DFT results

Cs2BeGeTe4 [Cc]; r²SCAN+rVV10; mean atomic volume: 37 Å3/atom
Mg6Pt5H7 (magnesium platinum hydride) [C2/m]; r2SCAN; mean atomic volume: 11 Å3/atom
triclinic CaGe2O5; the Bethe-Salpeter equation (on r²SCAN's bands, from G0W0's gap); calculated lowest dipole-allowed excitonic transition energy (using the G_0W_0 gap): 5.54 eV
WMoS4 [P-3m1], (0001) surface; r²SCAN+rVV10; ionization energy: 5.3 eV
Rb4Cu6O5 (rubidium copper oxide) [P31m]; r²SCAN+U; calculated energy band gap: 2.0 eV
PtI2 (platinum iodide) [R-3]; Boltzmann equation in r²SCAN+rVV10; coherence fraction κC/(κP + κC) at room temperature from r2SCAN BTE calculations: 4.64 %; lattice thermal conductivity anisotropy ratio κ_max/κ_min at room temperature (BTE, r2SCAN): 1.15; lattice contribution to the thermal conductivity along the least conducting axis at room temperature, calculated by solving the BTE with the r²SCAN functional: 0.73 W m-1 K-1; mean phonon Γ/ω at room temperature (r2SCAN BTE): 1.17 %; isotropic average of the lattice thermal conductivity tensor at room temperature (Boltzmann transport, r2SCAN meta-GGA): 0.81 W m-1 K-1
Mg3W3Si4O10S6F2 [P1]; r²SCAN+rVV10; bulk modulus B: 70 GPa
PrRe4B4 (praseodymium rhenium boride) [P42/n], (310)-oriented surface; r2SCAN; vacuum work function: 4.2 eV
Li2AlBS4 [I-4]; r2SCAN; magnetization M: 0.0 Bohr magnetons per atom
Cu13Mg6Co3RhSb3O26 [R3], temperature: 300, grain: 50; Boltzmann equation in PET-MAD, on a structure that the potential relaxed and DFT didn't; average κL at room temperature (MLIP, BTE): 11.36 W m-1 K-1; lattice contribution to the thermal conductivity at room temperature, maximum over all directions (Boltzmann transport, machine-learnt potential): 15.01 W m-1 K-1; lowest directional lattice thermal conductivity at room temperature from the Boltzmann transport equation with a machine-learning interatomic potential: 9.53 W m-1 K-1; κL,max/κL,min at room temperature (MLIP, BTE): 1.57; isotropic average of κl at room temperature in the absence of isotopic disorder (MLFF-based Boltzmann transport calculation): 11.57 W m-1 K-1; average phonon linewidth as a percentage of frequency at room temperature from a BTE calculation with a machine learning potential (MLP): 1.11 %
CsSbAs [C2/m], temperature: 300; r²SCAN+rVV10; r2SCAN-BTE phonon thermal conductivity at room temperature, maximised over all directions: 1.52 W m-1 K-1; r2SCAN-BTE orientationally averaged lattice thermal conductivity at room temperature in the isotopically pure limit: 0.90 W m-1 K-1; Γ_4ph/Γ_total of heat-carrying phonons at room temperature (r2SCAN, BTE): 19.2 %; κ-weighted median phonon MFP (r2SCAN, BTE, 300 K): 6.3 nm; a-axis lattice thermal conductivity at room temperature (r2SCAN, phonon BTE): 0.47 W m-1 K-1; lattice thermal cond. κ_latt ∥ b (T = 300 K, r2SCAN, Boltzmann eq.): 1.52 W m-1 K-1
KTl6In7S14 (potassium thallium indium sulfide) [R-3], temperature: 300; r2SCAN; r2SCAN-BTE phonon thermal conductivity at room temperature, maximised over all directions: 0.97 W m-1 K-1; r2SCAN-BTE orientationally averaged lattice thermal conductivity at room temperature in the isotopically pure limit: 0.85 W m-1 K-1; Γ_4ph/Γ_total of heat-carrying phonons at room temperature (r2SCAN, BTE): 18.2 %; κ-weighted median phonon MFP (r2SCAN, BTE, 300 K): 2.6 nm; a-axis lattice thermal conductivity at room temperature (r2SCAN, phonon BTE): 0.97 W m-1 K-1; lattice thermal cond. κ_latt ∥ b (T = 300 K, r2SCAN, Boltzmann eq.): 0.97 W m-1 K-1
CoAlSi [Aea2]; r2SCAN; mean atomic volume: 13 Å3/atom
MgGaTiN3 [Cc]; r2SCAN (remark: without LO-TO splitting); ω_max(Γ): 765 1/cm
hexagonal GaTe [P63/mmc]; HSE06; calculated minimum direct band gap: 1.48 eV [experimental value: GaTe (P63/mmc): smallest direct gap 1.45 eV (film, optical transmission)]
Na7LuSeS [R-3m]; r2SCAN; density: 2.24 g/cm³; energy relative to competing phases: 21 meV atom⁻¹; cohesive energy per atom: 2.52 eV/atom; N(EF): 0.33 per eV per atom
TiRuP [P-62m], (10-11) surface; r²SCAN+rVV10; vacuum work function: 3.9 eV
CrWO4 (chromium tungsten oxide) [Cmmm], temperature: 300; Boltzmann equation in r²SCAN+U; mean phonon Γ/ω at room temperature (r2SCAN+U BTE): 0.87 %; κC/(κP + κC) at room temperature (r2SCAN+U phonon BTE): 0.52 %
Sc2PbC (scandium lead carbide) [R-3m]; PBEsol; magnetization M: 0.0 Bohr magnetons per atom
Sr2La2CdZnTl2 [P-4m2]; r2SCAN; density: 6.96 g/cm³; energy relative to competing phases: 24 meV atom⁻¹; cohesive energy per atom: 2.70 eV/atom; N(EF): 0.42 per eV per atom
K3Ag [C2/m], spin-orbit: if heavy; linear response in r²SCAN; r2SCAN e-ph coupling parameter λ (incl. SOC correction, if any): 0.19
PrCr2Si2C [P4/mmm]; r2SCAN; formation energy per atom: -0.4 eV/atom
Sr3RuO5 (strontium ruthenium oxide) [P4/mmm]; r2SCAN; formation energy per atom: -2.5 eV/atom
LiAlW2Si3N8 [P63/mmc]; r2SCAN; G: 86 GPa; elastic modulus: 219 GPa